Computed values

ordered Hg0.5Cd0.5S [P3m1] by DFT-PBE -> mean atomic volume 26 Å^3/atom
ScGaAl2N4 [Cm], +1.6% (010) biaxial strain by DFT-PBEsol -> ΔE vs. the undeformed cell 6.100 meV atom⁻¹, average in-plane stress (tensile positive) 5.192 GPa
GaAuS3 [C2/c] by HSE06@PBE -> theoretical electronic band gap 1.1 eV
Sc2GeSiO7 [Cm], at a pressure of 8 GPa by DFT-PBE -> longest O–X distance (X = first-shell neighbor) 1.757 Å, ΔV/V0 -5.379 %
ScY6Li [P-6m2] by PET-MAD-S 1.6 (machine-learned potential) -> single-crystal elastic constant C44 11.73 GPa
alpha-gallium oxide by DFT-r2SCAN -> lattice constant a 4.998 Å, lattice parameter c 13.47 Å, ρ_calc 6.407 g/cm³, average nearest-neighbor distance 1.932 Å, shortest O nearest-neighbour distance 1.932 Å, longest O–X distance (X = first-shell neighbor) 2.075 Å; vs lab value: a = 4.982, c = 13.433 Å (powder), density 6.44 g/cm³ (α, X-ray density)
10H-silicon carbide [P3m1], at a pressure of 15 GPa by DFT-r2SCAN -> mean atomic volume 10 Å^3/atom; vs lab value: SiC (P3m1) at ambient pressure: volume 10.34 Å³/atom (diffraction)
Cd3ZnTe2Se2 [Pm] by HSE06@PBE -> theoretical electronic band gap 1.2 eV
ordered W0.25Mo0.75Si2 [C2/m] by SevenNet-l3i5 (machine-learned potential) -> bulk modulus B0 206 GPa
hexagonal yttrium oxide [P-3m1] by DFT-PBE -> ρ_calc 5.449 g/cm³, average nearest-neighbor distance 2.280 Å, lattice constant a 3.670 Å, lattice parameter c 5.901 Å, minimum nearest-neighbour distance for Y 2.205 Å; vs lab value: Y2O3 (Ia-3): density 5.01 g/cm³ (298 K)
CaCdAl [P-62m] by MACE-MPA-0 (machine-learned potential) -> single-crystal elastic constant C44 36.16 GPa
TaRuCN [R3m] by WC (remark: doubtful: the gap is so narrow that the bands may be inverted) -> harmonic average of the effective mass of holes over crystal directions 0.074 mₑ
HfRe2 [P63/mmc] by DFT-PBEsol (remark: without LO-TO splitting) -> top zone-centre optical mode 255 1/cm
BaCaMn2Bi4 [P4mm] by DFT-PBEsol (remark: not the ground state) -> formation energy -0.3 eV atom⁻¹
ordered NiGe0.25Si0.75 [R3], -1.2% (0001) biaxial strain by DFT-r2SCAN -> lattice constant a 6.284 Å, lattice parameter c 8.005 Å, ρ_calc 7.126 g/cm³, average nearest-neighbor distance 2.344 Å, shortest Ge nearest-neighbour distance 2.427 Å, longest Ge–X distance (X = first-shell neighbor) 2.445 Å
AuCuV2Se4 [P-6m2], at a pressure of 5 GPa by DFT-PBE -> density of states within about 0.2 eV of the Fermi energy 0.437 states/eV per atom
InAl2P3 [P3m1], under +2.4% shear between [0001] and [1-100] by DFT-r2SCAN -> theoretical direct gap Eg,dir 2.281 eV
ordered PtGe0.25Si0.75 [Pm] by AM05 (remark: doubtful: it includes the strain energy of another functional's geometry) -> formation energy -0.7 eV atom⁻¹
ScIn2GaO6 [R3], -1.2% (0001) biaxial strain by r2SCAN+D3(BJ) -> mean atomic volume 11 Å^3/atom
Mg2In2O5 [P63/mmc], -2% biaxial strain in the (11-20) plane by DFT-PBE -> mean atomic volume 13 Å^3/atom
rutile TiO2 [P42/mnm] by WC -> mean atomic volume 10 Å^3/atom; vs lab value: volume 10.41 Å³/atom (diffraction)
CoRuSi2 [P4mm], at a pressure of 6 GPa by DFT-PBEsol -> mean atomic volume 12 Å^3/atom
Na2BaNBr [P4/mmm] by DFT-PBEsol -> single-crystal elastic constant C33 71.03 GPa, single-crystal elastic constant C44 17.31 GPa
ScGe2SbTe5 [P3m1], +0.75% (0001) biaxial strain by rev-vdW-DF2 -> theoretical electronic band gap 0.4 eV
TaGe [F-43m] by DFT (LDA) (remark: without LO-TO splitting) -> top zone-centre optical mode 249 1/cm
willemite-II silicon nitride, at a pressure of 15 GPa by rSCAN -> theoretical direct gap Eg,dir 5.109 eV; vs lab value: Si3N4 (cubic spinel, Fd-3m) at ambient pressure: band gap 4.8 eV (powder, soft X-ray absorption and emission spectroscopy)
VCrCl6, 2D sheet, strained +1.5% along both in-plane axes by DFT-PBE -> work function 5.9 eV
tetragonal strontium carbide by B3PW91 -> theoretical electronic band gap 3.3 eV
Hf2Zr2C3N [R3m] by LAK -> density of states within about 0.2 eV of the Fermi energy 0.144 states/eV per atom
YGa2AlN4 [R3m] by DFT-PBE -> electron band mass 0.32 mₑ
NaBi2 [Fd-3m] by rSCAN (remark: doubtful: it includes the strain energy of another functional's geometry) -> formation energy -0.1 eV atom⁻¹
ZrN (zirconium nitride) [P63/mmc], -0.5% [0001] uniaxial strain by DFT (LDA) -> density of states within about 0.2 eV of the Fermi energy 0.256 states/eV per atom